{"formula": "CaYSeS", "sg": "No. 160", "xc": "DFT (r2SCAN)", "volume [A^3/atom]": 23.3}
{"formula": "Ba3MgO4", "sg": "No. 65", "xc": "MACE-MPA-0 (machine-learned potential)", "G_VRH [GPa]": 30.60, "aggregate Young's modulus Y (VRH) [GPa]": 77.61, "Voigt-Reuss-Hill Poisson ratio ν_VRH": 0.268, "polycrystalline longitudinal sound velocity [km s⁻¹]": 4.257, "polycrystalline shear wave velocity [km s⁻¹]": 2.396, "Debye temperature derived from elastic moduli [K]": 295.0}
{"formula": "HfMn2S6", "sg": "No. 164", "xc": "r²SCAN+SOC", "magnetization M [μ_B/atom]": 0.67}
{"formula": "RhCu2Al", "sg": "F-43m", "xc": "DFT (r2SCAN)", "mass density [g/cm^3]": 8.479, "average nearest-neighbor distance [Å]": 2.538, "lattice parameter a [Å]": 5.861, "mean distance between the rhodium site and the 8 closest atoms [Å]": 2.538}
{"formula": "CsLi2Cl3", "sg": "No. 115", "xc": "HISS+SOC", "volume [A^3/atom]": 25.1}
{"formula": "TiAuAl", "sg": "No. 216", "xc": "OFR2", "electron effective mass m* [m₀]": 0.72}
{"formula": "LiCdIrH6", "sg": "F-43m", "xc": "hybrid DFT (HSE06)", "lowest optical-branch frequency at the BZ center (negative for an imaginary mode) [cm⁻¹]": -241.6}
{"formula": "barium telluride", "sg": "No. 221", "xc": "DFT-PBEsol", "extraordinary minus ordinary refractive index": 0.000}
{"formula": "nitrogen", "sg": "No. 194", "observed": "N2 (Pa-3): optical gap 8.5 eV (film, 6 K, VUV absorption)", "xc": "HSE06+D3", "calculated direct band gap [eV]": 9.333, "total energy with respect to the Immm structure [meV/atom]": 3.02}
{"formula": "Ba2SrMg2P4", "sg": "No. 12", "xc": "r²SCAN+rVV10", "m_h* (harmonic average over directions) [m₀]": 0.435}
{"formula": "NaAgS", "sg": "No. 216", "xc": "MGGAC", "electron effective mass m* [m₀]": 0.19}
{"formula": "rock-salt SrO", "sg": "Fm-3m", "observed": "smallest direct gap 5.79 eV (NaCl structure, 2 K, at X)", "xc": "sX-LDA", "remark": "doubtful: the cell isn't fully relaxed", "calculated direct band gap [eV]": 4.546}